Simulation summary

In experiments on KInSe2 (C2/c), the band gap is 2.71 eV (film, UV/visible spectroscopy). When monoclinic KInSe2 in C2/c, no. 15 is calculated with r²SCAN+rVV10, the calculated electronic band gap is 2.1 eV.

We ran r²SCAN on monoclinic AgPdSe4 in P2/m, no. 10 and found that its average volume per atom is 22 Å³ per atom.

We ran r²SCAN on RbTlPbF6 in P312 and found that its calculated electronic band gap is 3.6 eV.

When Ru2TiGe in Fm-3m is calculated with r²SCAN, the closest Ru–Ge contact distance is 2.62 Å and the closest Ru–Ti contact distance is 2.62 Å.